| Formula | Symmetry | Case | Functional | Remark | net magnetization [μB/atom] | experimental value |
|---|---|---|---|---|---|---|
| CrOCl | - | two-dimensional (2D) nanosheet, uniaxial strain of +1% in the sheet plane, transverse to the shortest primitive vector | LDA (VWN)+U | - | 1.0 | - |
| MnIr4Ge6 | I-42m | on the lattice of MnCo4Ge6 | vdW-DF-cx | - | 0.4 | - |
| orthorhombic MnTl2FCl3 | #71 | - | vdW-DF2 | not the ground state | 0.7 | - |
| UAsSe | P4/nmm | - | N12 | - | 0.8 | saturation moment per atom 0.43 μB (4.2 K, spontaneous moment from easy-axis magnetisation) |
| monoclinic MnCu2SiS3Se | #8 | - | PBEsol+SOC | - | 0.6 | - |
| monoclinic NiCo7Ge4 | #12 | - | DFT-r2SCAN | - | 0.6 | - |
| monoclinic AlNiPt2Co2 | #12 | under uniaxial strain of +3% in the [001] direction | MS-B86bl | doubtful: the cells may be in different spin or electronic states, so their differences needn't come from the stated change | 0.7 | - |
| tetragonal ZnFe2RuC | #123 | - | WC | - | 0.8 | - |
| tetragonal NiPt2Y | #123 | - | DFT-PBEsol | - | 0.1 | - |
| trigonal PtFeF6 | #163 | - | r2SCAN+rVV10 | - | 0.5 | - |
| tetragonal CuPdNi2Mn2 | #139 | I4/mmm-type order, 56% pairs of dissimilar atoms | DFT-PBEsol | - | 1.4 | - |
| monoclinic ULi2Te3 | #12 | - | DFT-HSE06 | - | 0.3 | - |
| Na2MnF6 | P-31m | spins alternating (11-20) planes | DFT-PBEsol | - | 0.0 | - |
| Hf2ZrCrN4 | Pmmm | - | DFT-PBEsol | - | 0.3 | - |
| rhombohedral WCr4C4N | #166 | - | DFT (LDA) | - | 0.6 | - |
| hexagonal VMgN2 | #194 | constrained to the MgMoN2 lattice | MS2 | - | 0.2 | - |